First-principles data

formula; space group; theory; result; measured
KBrCl2; R-3m; DFT-r2SCAN; CBM effective mass 1.16 m₀; -
CuTlSe2; I-42d; PET-OMat-S (machine-learned potential); formation energy per atom -0.23 eV/atom; formation enthalpy -97.91 kJ/mol (298 K, EMF with Cu4RbCl3I2 solid electrolyte)
La2AuSi; Amm2; DFT-PBEsol; formation energy per atom -0.74 eV/atom; -
Ti2AlN MAX phase; -; PET-OMAD-S (machine-learned potential); volume 12.9 Å^3/atom; -